Calculated properties

Ag3HfTi2 (P4/mmm), at the lattice parameters of HfTi2Zn3 by PBEsol (remark: without LO-TO splitting) -> ω_max(Γ) 250 cm⁻¹
Cd3Mg2Te5 (I-4m2) by r2SCAN (remark: without LO-TO splitting) -> ω_max(Γ) 278 cm⁻¹
IrMo (P4/mmm) by MACE-MPA-0 (machine-learned potential) (remark: without LO-TO splitting) -> ω_max(Γ) 125 cm⁻¹
Ga2In2S3Se (R3m) by HSE06+D3(BJ) (remark: without LO-TO splitting) -> ω_max(Γ) 335 cm⁻¹
Sb2SSeTe (P21/m) by PET-OMat-S+D3(BJ) (machine-learned potential) (remark: without LO-TO splitting) -> ω_max(Γ) 245 cm⁻¹
RbNaCa2P2 (P4mm) by PET-MAD-S 1.6 (machine-learned potential) (remark: without LO-TO splitting) -> ω_max(Γ) 268 cm⁻¹
A-type yttrium oxide (P-3m1), +1.8% [0001]/[11-20] shear strain by r²SCAN+D3(BJ) (remark: without LO-TO splitting) -> ω_max(Γ) 513 cm⁻¹ [expt.: unstrained Y2O3 (Ia-3): highest zone-centre phonon = 592 cm⁻¹ (powder, Raman)]
AlCaYZn (P4mm) by PET-OMat-S (machine-learned potential) (remark: without LO-TO splitting) -> ω_max(Γ) 215 cm⁻¹